First-principles data

BeLiAgGeS4 (I-4) by DFT-LDA (remark: doubtful) → hole effective mass (harmonic mean over directions) 0.809 m0
MgZn4Te5 (I-4) by r2SCAN meta-GGA → volumetric mass density 5.186 g/cc, mean nearest-neighbour (NN) spacing 2.664 angstrom, cell parameter a 9.775 angstrom, c lattice constant 6.191 angstrom, mean separation ⟨d⟩ between tellurium and its 4 closest neighbors 2.679 angstrom
SrGaAlS4 (P4/nbm), on the lattice of BaGaAlS4 by HSE06 hybrid DFT → calculated direct gap E$_g$,dir 4.038 eV
PbSi$_5$C$_6$ (Pmm2, orthorhombic) by HISS → lowest optical phonon frequency at Γ (imaginary shown as negative) 120.8 cm^-1
In3AlN2P2 (Amm2) by r2SCAN+rVV10+SOC → formation energy from the elements -0.3 eV atom⁻¹
LiAuC$_2$ (P$\bar{6}$m2, hexagonal) by DFT-LDA → formation energy from the elements 0.3 eV atom⁻¹
InGa2S2Se (Cm) by HISS → calculated VBM–CBM gap 2.4 eV
LaFeRhSi$_2$ (F222, orthorhombic) by r2SCAN meta-GGA → DOS near E$_F$ (about ±0.4 eV) 0.497 states/eV per atom
rhombohedral KNbO$_3$ (R3m, rhombohedral) by r2SCANh → calculated VBM–CBM gap 3.5 eV
Sc3SiO (P4/mbm) by MACE-MPA-0 (machine-learned potential) → formation energy from the elements -1.6 eV atom⁻¹
In$_3$Al$_2$P$_2$Bi$_3$ (R3m, rhombohedral), on the lattice of In3Al2P2Sb3 by r2SCAN meta-GGA → DOS near E$_F$ (about ±0.2 eV) 0.062 states/eV per atom
AgNi$_2$AlO$_4$ (I$\bar{4}$2m, tetragonal), +2.4% biaxial strain in the (110) plane, other dimensions held by SevenNet-l3i5 (machine-learned potential) → lowest optical phonon frequency at Γ (imaginary shown as negative) 46.68 cm^-1
In$_3$GaBi$_4$ (P$\bar{4}$3m, cubic) by BEEF-vdW → DOS near E$_F$ (about ±0.2 eV) 0.138 states/eV per atom
Ag$_3$PS$_4$ (Pmn2$_1$, orthorhombic), +1% biaxial strain in the (001) plane by HSE06 hybrid DFT → calculated direct gap E$_g$,dir 2.196 eV, strain energy per atom 0.985 meV atom⁻¹, direction-averaged in-plane stress σ$_{ip}$ (positive for tension) 0.718 GPa [measured: unstrained Ag3PS4 (Pmn21): optical gap = 2.43 eV (at room temperature, by diffuse reflectance)]
VWSi$_2$C$_4$ (P3m1, trigonal) by MACE-MPA-0 (machine-learned potential) → lowest optical phonon frequency at Γ (imaginary shown as negative) 64.47 cm^-1
Sn$_2$Ge$_3$Se$_2$Te$_3$ (R3m, rhombohedral) by r2SCAN+rVV10 → cell volume per atom 27 Å³/atom